Calculated properties

compound & symmetry & system & functional & remark & top optical phonon [cm-1] & experimental value \\
\hline
HfIr$_2$Ga & I4/mmm, tetragonal & - & HSE & without LO-TO splitting & 201 & - \\
ordered GeS$_{0.2}$Se$_{0.6}$Te$_{0.2}$ & R3m, rhombohedral & +0.5% biaxial strain in the (0001) plane & PET-OMAD-S (machine-learned potential) & without LO-TO splitting & 239 & - \\
Cu$_2$CdSnS$_2$Se$_2$ & Fmm2, orthorhombic & - & GGA-PBEsol & without LO-TO splitting & 307 & - \\
MoWO$_5$ & Amm2, orthorhombic & - & GGA-PBEsol & without LO-TO splitting & 763 & - \\
Rb$_2$PdF$_6$ & P$\bar{3}$m1, trigonal & - & SevenNet-l3i5 (machine-learned potential) & without LO-TO splitting & 557 & - \\
Zr$_3$InN & Pmmm, orthorhombic & - & GGA-PBEsol & without LO-TO splitting & 572 & - \\
hawleyite (CdS) & - & - & GGA-PBEsol & without LO-TO splitting & 233 & CdS (F-43m): highest zone-centre phonon 246 cm⁻¹ (film, 4.1 nm, 100 K, in situ resonant Raman) \\
Ti$_2$WC$_2$ & R3m, rhombohedral & - & GGA-PBEsol & without LO-TO splitting & 690 & - \\
Ni$_2$AuGa & P4/mmm, tetragonal & -1.2% biaxial strain in the (001) plane & HSE & without LO-TO splitting & 242 & - \\
pyrochlore Lu$_2$V$_2$O$_7$ & - & +1.2% uniaxial strain along [110] & GGA-PBEsol & without LO-TO splitting & 654 & - \\
ZrPd$_2$ & I4/mmm, tetragonal & on the lattice of TiPd2 & WC & without LO-TO splitting & 223 & - \\
YHOSe & P21/m & -1.5% biaxial strain in the (001) plane & MACE-MPA-0+D3(BJ) (machine-learned potential) & without LO-TO splitting & 3345 & - \\
ZrV$_3$C$_4$ & Pmm2, orthorhombic & - & HSE & without LO-TO splitting & 736 & - \\
ordered NbGa$_{0.5}$Al$_{1.5}$ & R$\bar{3}$m, rhombohedral & - & r²SCAN & without LO-TO splitting & 542 & - \\
VPd$_2$Ni$_2$ & C2/m, monoclinic & - & GGA-PBEsol & without LO-TO splitting & 247 & - \\
Y$_3$InS & Pm$\bar{3}$m, cubic & - & PET-MAD-S 1.6 (machine-learned potential) & without LO-TO splitting & 420 & - \\
AgF2 & P21/c & +1% biaxial strain in the (001) plane & HSE & without LO-TO splitting & 476 & - \\
SnHf$_2$S$_2$Se$_4$ & C2, monoclinic & - & r2SCAN+rVV10 & without LO-TO splitting & 297 & - \\
ScY$_2$P & R$\bar{3}$m, rhombohedral & - & MACE-MPA-0 (machine-learned potential) & without LO-TO splitting & 291 & - \\
zircon-type ZrSiO$_4$ & - & +1.5% biaxial strain in the (110) plane & GGA-PBEsol & without LO-TO splitting & 972 & unstrained ZrSiO4 (zircon, tetragonal, I41/amd): highest zone-centre phonon 1008 cm⁻¹ (Raman spectroscopy) \\
ordered In$_{2.5}$Ga$_{0.5}$PBi$_2$ & C2, monoclinic & on the lattice of In5GaAs2Bi4 & GGA-PBEsol & without LO-TO splitting & 282 & - \\
GaAl3AsSb3 & P3m1 & - & PBEsol+D3(BJ) & without LO-TO splitting & 360 & - \\
ordered GaAs$_{0.5}$Sb$_{0.5}$ & P3m1, trigonal & - & GGA-PBEsol & without LO-TO splitting & 253 & - \\
rock salt BaTe & - & +1.5% biaxial strain in the (110) plane & PET-OMat-S (machine-learned potential) & without LO-TO splitting & 87 & - \\
SnSiGe2 & P3m1 & +4.5% uniaxial strain along [1-100], other dimensions held & r²SCAN & without LO-TO splitting & 375 & - \\
Ga$_2$AlBAs$_4$ & R3m, rhombohedral & - & GFN1-xTB (tight binding) & without LO-TO splitting & 588 & - \\
Zn$_4$RhCu & I4/mmm, tetragonal & - & r²SCAN & without LO-TO splitting & 289 & - \\
MoN & P6$_3$/mmc, hexagonal & +2.4% biaxial strain in the (10-10) plane & GGA-PBEsol & without LO-TO splitting & 565 & - \\
Ca3Zn2Ga & P4/mmm & +1% biaxial strain in the (100) plane & PET-OMAD-S (machine-learned potential) & without LO-TO splitting & 175 & - \\
LiNbO3-type MgTiO$_3$ & - & -1% uniaxial strain along [0001] & r²SCAN & without LO-TO splitting & 795 & unstrained MgTiO3 (R-3): highest zone-centre phonon 714 cm⁻¹ (powder, 293 K, Raman spectroscopy) \\
YPd$_2$Al & P6$_3$/mmc, hexagonal & at 12 GPa & r²SCAN & without LO-TO splitting & 330 & - \\
black phosphorus (P) & - & -0.75% uniaxial strain along [100] & DFT-LDA & without LO-TO splitting & 470 & unstrained P (orthorhombic A17 black phosphorus, Cmce): highest zone-centre phonon 467 cm⁻¹ (Raman) \\